Simulation summary

Crystal	Symmetry	Case	Method	Remark	Result	experiment
hexagonal nickel germanide	P6₃/mmc	-	MACE-MPA-0 (machine-learned potential)	-	bulk modulus 129 GPa	-
cubic potassium iodide	Pm-3m	+2.4% biaxial (110) strain at constant perpendicular cell length	PBEsol	without LO-TO splitting	top optical phonon 70 cm⁻¹	KI (Fm-3m): highest zone-centre phonon = 101 cm⁻¹ (film, far-infrared transmission)
CuPt-ordered InGaAs2	R3m	-1% biaxial strain in the (0001) plane	PET-OMAD-S (machine-learned potential)	-	volume 25 Å³ per atom	-
orthorhombic Nb₂O₈RuW	Cmm2	-	PBE	-	energy of formation -2.1 eV per atom	-
orthorhombic F₃Mo₂P₃	Cmmm	at 6 GPa	r2SCAN	-	longest distance from Mo to its first shell of neighbours 2.308 Å; change in volume -5.040 %	-
Nb3Te4	P63/m	+1.5% biaxial strain in the (0001) plane, other dimensions held	PBE	-	density of states within about 0.4 eV of the Fermi level 0.437 states/eV per atom; energy relative to the unstrained cell 3.517 meV/atom; mean in-plane stress, positive in tension 1.691 GPa	-
B2 CuSc	-	-	PBE	-	density of states within about 0.2 eV of the Fermi level 0.705 states/eV per atom; mean Fermi velocity 4.765 10⁵ m/s; shear modulus (Hill average) 40.06 GPa; Young's modulus (Hill average) 104.4 GPa; elastic constant C11 128.7 GPa; elastic constant C12 67.83 GPa	-
Cu6Cr2O8BrCl	P4mm	-	LDA	-	density 5.746 g/cm³; mean distance to the nearest neighbour 1.895 Å; lattice constant a 6.614 Å; lattice constant c 4.813 Å; mean distance from the Cu site to its 6 nearest neighbours 2.230 Å	-
PbSiO3	Pm-3m	-	r2SCAN	-	volume 10 Å³ per atom	PbSiO3 (P2/c): volume = 14.79 Å³/atom (diffraction)
orthorhombic ordered Si₀.₁₂₅Ge₀.₈₇₅	Amm2	uniaxial strain ∥ [010]: +1%	GFN1-xTB (tight binding)	-	energy relative to the unstrained cell 0.672 meV/atom; uniaxial stress, positive in tension 0.843 GPa	-
tetragonal Al₄CoNi₃	P4/mmm	(001)-plane biaxial strain: -1.5%	PET-OMat-S (machine-learned potential)	-	energy relative to the unstrained cell 2.202 meV/atom; mean in-plane stress, positive in tension -1.876 GPa	-
Pt4Co2Ge3	Amm2	+0.5% biaxial strain in the (001) plane	MACE-MPA-0 (machine-learned potential)	-	energy relative to the unstrained cell 0.417 meV/atom; mean in-plane stress, positive in tension 0.914 GPa	-
orthorhombic AlIn₂N₃	Cmc2₁	(001)-plane biaxial strain: +1%	SevenNet-0 (machine-learned potential)	-	volume 14 Å³ per atom	-
ThCr2Si2-type Co₂LaP₂	I4/mmm	FM	r2SCAN	-	net moment 0.2 μB per atom	Co2LaP2 (I4/mmm): saturation moment per atom = 0.16 μB
rhombohedral iron platinum	R-3m	treated as non-magnetic	PBE	doubtful: it includes the strain energy of another functional's geometry	energy relative to the ferromagnetic start 647.0 meV per Fe atom	-
rhombohedral copper zirconate	R3	-	WC	not the ground state	density of states within about 0.2 eV of the Fermi level 0.867 states/eV per atom; largest spin moment on one atom 0.507 μB	-
TiSiC2	P3m1	P3m1 order with 38% unlike pairs	PET-OMAD-S (machine-learned potential)	-	energy relative to the P3m1 order with 25% unlike pairs 21.23 meV/atom	-
orthorhombic B₂InN₃	Amm2	-	rVV10	-	density 4.184 g/cm³; mean distance to the nearest neighbour 1.540 Å; lattice constant a 6.633 Å; lattice constant b 2.737 Å; lattice constant c 15.61 Å; mean distance from the In site to its 3 nearest neighbours 2.035 Å	-
Au2Se3	Fdd2	-	PBE	without LO-TO splitting	top optical phonon 215 cm⁻¹	-
VReSe4	P-6m2	at 4.5 GPa	rev-vdW-DF2	-	net moment 0.0 μB per atom	-
rutile GeO2	P42/mnm	+2% biaxial strain in the (100) plane, other dimensions held	MS2	-	computed band gap 0.9 eV	unstrained GeO2 (rutile, P42/mnm): band gap = 4.68 eV
CuSbN2	I-42d	-	PET-MAD-S 1.6 (machine-learned potential)	-	volume 13 Å³ per atom	-
FeSi	P6/mmm	-	PET-OMat-S (machine-learned potential)	-	energy of formation -0.3 eV per atom	FeSi (P213): formation enthalpy = -80.3 kJ/mol (298 K)
Li2CoGeO4	P2/m	-	rigid-ion Morse (force field)	-	volume 9 Å³ per atom	-
HfGeO4	Pmmn	-	MACE-MPA-0 (machine-learned potential)	doubtful: it relaxed to a cell whose proportions differ from the given one's by over 8%; without LO-TO splitting	top optical phonon 726 cm⁻¹	-
hexagonal La2O3	P-3m1	-	PBE	-	computed band gap 3.9 eV	band gap = 6.0 eV (indirect, approximate)
trigonal Ba₃CoO₉V₂	P-3m1	-	PBE+U	-	largest spin moment on one atom 2.710 μB	-
Br₆GeZn	-	2D form, lattice parameters set to CdGeBr₆ values	PBEsol	-	electron affinity 5.5 eV	-
rhombohedral P₂PbSn	R3m	-	PET-MAD-S 1.6+D3(BJ) (machine-learned potential)	-	elastic constant C11 75.62 GPa; elastic constant C12 23.18 GPa; elastic constant C13 5.68 GPa; elastic constant C33 25.30 GPa; elastic constant C44 -1.53 GPa	-
hexagonal CGeSi₂	P-6m2	at 2 GPa	LDA	-	volume 18 Å³ per atom	-
ScTaO4	I41/a	-	PBE	-	mean electron mass 1.69 electron masses	-
GeSi2O6	C2	+1% uniaxial strain along [001]	HSE06@PBE	-	computed band gap 6.5 eV	-